DFT results

DFT-r2SCAN run on Cr-Ru compound CrRu₅ [Cm, monoclinic], neutral Cr(Ru) center (site 1 of 5), Cr-rich limit, 36-atom supercell finished: E_form = 0.59 eV
DFT-HSE06 run on AlGaIn₆N₆As₂ [Cm, monoclinic] (remark: doubtful: it includes the strain energy of another functional's geometry) finished: E_f = -0.06 eV atom⁻¹
DFT-r2SCAN run on hcp barium (0001) surface [P6₃/mmc, hexagonal], 14.2 Å thick finished: theoretical bandgap energy = 0.00 eV [experimental value: bulk Ba (Im-3m): band gap = 0 eV (a metal, no gap)]
DFT-PBEsol run on Ti-Ru compound Ti₃Ru [Cmcm, orthorhombic], Ni(Ru) center, substituted fraction x = 1/8 finished: density of states within about 0.4 eV of the Fermi energy = 1.054 states/eV per atom
DFT-PBEsol run on cesium potassium mercury antimonide Cs₂K₂HgSb₂ [R3̄m, rhombohedral] finished: lowest Γ-point phonon frequency excluding acoustic modes (imaginary reported as negative) = 20.24 cm^-1
HSE12s run on Mg₆S₅Se (010) surface [C2/m, monoclinic], 5.5 Å thick finished: theoretical smallest valence-to-conduction band gap at the same k-point = 1.561 eV
CHGNet 0.3.0 (machine-learned potential) run on titanium tungsten oxide TiWO₄ [Pnc2, orthorhombic] finished: VRH shear modulus G = 38.87 GPa, aggregate Young's modulus Y (VRH) = 106.4 GPa, frequency of the highest optical mode at Γ in the computed cell = 580.6 cm^-1, ν_VRH = 0.368, polycrystalline P-wave velocity = 5.120 km s⁻¹, v_t (polycrystal) = 2.337 km s⁻¹
DFT-HSE06 run on L12 AuCu₃, Pd(Au) center, substituted fraction x = 1/8 (remark: doubtful) finished: substitution energy = -0.51 eV
DFT-r2SCAN run on L10 iron platinum [P4/mmm, tetragonal], Zn(Fe) center, 25% Zn doping finished: cell parameter a = 2.783 Å, c = 3.628 Å, average bond length at the dopant site (12 nearest neighbors) = 2.712 Å, relative change in volume per atom = 0.962 %
DFT-HSE06 run on Ca-Ag-In compound Ca₂AgIn, thin film exposing the (100) face, film thickness ~10 Å, {110}-oriented with respect to the parent cubic axes, Sr in place of the outermost Ca finished: theoretical bandgap energy = 0.00 eV
PET-OMat-S (machine-learned potential) run on HC2N3 [Cmc21], neutral N interstitial, 48-atom cell, from the pure elements finished: E_form = 6.69 eV
HSEsol run on sodium titanium oxide Na₂TiO₃, thin film exposing the (001) face, t ≈ 8 Å, outermost Na atoms replaced with K finished: theoretical smallest valence-to-conduction band gap at the same k-point = 4.492 eV
r²SCAN+D3(BJ) run on ordered ZrSe₀.₅Te₁.₅ [P3̄m1, trigonal], atomically thin sheet, 2-layer slab finished: cleavage energy E_cl = 0.37 J m-2
HISS+SOC run on cotunnite hafnium oxide (010) surface, 8.2 Å thick finished: valence band maximum below the vacuum level = 8.90 eV
DFT-PBEsol run on Fe-Co compound FeCo₅ [P6̄2m, hexagonal], Ru(Fe) center, substituted fraction x = 1/6 finished: density of states within about 0.4 eV of the Fermi energy = 1.297 states/eV per atom, spin polarization around the Fermi energy = -20.05 %, maximum local spin moment = 2.484 Bohr magnetons
r²SCAN+D3(BJ) run on HgZn₂S₂Se [R3m, rhombohedral] finished: theoretical bandgap energy = 0.52 eV
DFT-r2SCAN run on NiIn2GeO6 [R3], neutral Ni-on-Ge antisite, 40-atom cell finished: cell spin magnetic moment = 8 Bohr magnetons, maximum local spin moment = 1.683 Bohr magnetons
DFT-PBEsol run on niobium tungsten silicide Nb₂WSi₂ [P4/mbm, tetragonal] finished: mean atomic volume = 15.1 Å3/atom
PBEsol+D3 run on ordered SnS₁.₅Se₀.₅ [Cm, monoclinic], atomically thin sheet, number of layers: 1 (remark: doubtful) finished: valence band maximum below the vacuum level = 6.40 eV
rev-vdW-DF2 run on tin vanadium sulfide SnV₂S₆ [C2/m, monoclinic] finished: mean atomic volume = 19.3 Å3/atom
DFT-HSE06 run on Fe-Co-Pd-Ni compound Fe₃CoPd₂Ni₆ [Pm, monoclinic], neutral Ni(Pd) center (next to 2 Co, 4 Fe, 4 Ni and 2 Pd), 24-atom supercell finished: density of states within about 0.4 eV of the Fermi energy = 0.214 states/eV per atom, spin polarization around the Fermi energy = -11.69 %, cell spin magnetic moment = 35.05 Bohr magnetons, maximum local spin moment = 3.558 Bohr magnetons
DFT-PBEsol run on sodium lithium manganese iodide NaLiMnI₄ [I4̄, tetragonal] finished: second-order elastic constant C33 = 7.48 GPa, second-order elastic constant C44 = 2.95 GPa, maximum local spin moment = 4.364 Bohr magnetons, ν_VRH = 0.371, polycrystalline P-wave velocity = 1.576 km s⁻¹, v_t (polycrystal) = 0.714 km s⁻¹
mBEEF run on HgTeCl [P1̄, triclinic], atomically thin sheet, 2-layer slab finished: valence band maximum below the vacuum level = 5.74 eV
SCAN+rVV10 run on indium bismuthide [P6̄m2, hexagonal], Hg(In) center, substituted fraction x = 1/18 (remark: doubtful: it includes the strain energy of another functional's geometry) finished: substitution energy = -0.36 eV
rigid-ion Morse (force field) run on Zn₄Si₃GeO₁₂ [P1̄, triclinic] finished: VRH shear modulus G = 117.4 GPa, aggregate Young's modulus Y (VRH) = 302.0 GPa, frequency of the highest optical mode at Γ in the computed cell = 929.5 cm^-1, energy of mixing ΔE_mix (reference states: ZnGeO₃ and ZnSiO₃, both in space group Pnma) = 3.321 meV per atom, ν_VRH = 0.286, polycrystalline P-wave velocity = 8.225 km s⁻¹
rev-vdW-DF2 run on Ag-In compound Ag₃In [P6₃/mmc, hexagonal] (remark: doubtful) finished: density of states within about 0.4 eV of the Fermi energy = 0.322 states/eV per atom
PBEsol+D3(BJ) run on Ca-Hg-Sn compound CaHgSn, thin film exposing the (101̄0) face, roughly 8 angstroms thick finished: work function φ = 4.16 eV
DFT-PBEsol run on CoNi [P-6m2], (11-20) surface, 3.7 Å film finished: density of states within about 0.2 eV of the Fermi energy = 1.641 states/eV per atom, spin polarization around the Fermi energy = -82.20 %, maximum local spin moment = 1.974 Bohr magnetons
DFT-PBEsol run on Sr₃SeTe₂ [C2/m, monoclinic], P(Se) center, substituted fraction x = 1/5 (remark: doubtful) finished: cell spin magnetic moment = 0.250 Bohr magnetons, maximum local spin moment = 0.060 Bohr magnetons
DFT-PBEsol run on Ba6ZnHg2In3 [Immm] finished: volumetric mass density = 6.455 g/cc, ⟨d_NN⟩ = 3.560 Å, cell parameter a = 5.822 Å, b-axis length = 8.268 Å, c = 17.47 Å, average distance from Zn to its 8 nearest neighbors = 3.556 Å
DFT-PBEsol run on U₂AsN₂ [P3̄m1, trigonal] finished: net magnetization = 0.55 μ_B/atom
DFT-r2SCAN run on Sc3ZrCo8 [R3m], neutral Co vacancy (site 2 of 4), 36-atom cell finished: average nearest-neighbor outward relaxation at the defect site = 0.016 Å, max. displacement of host atoms = 0.059 Å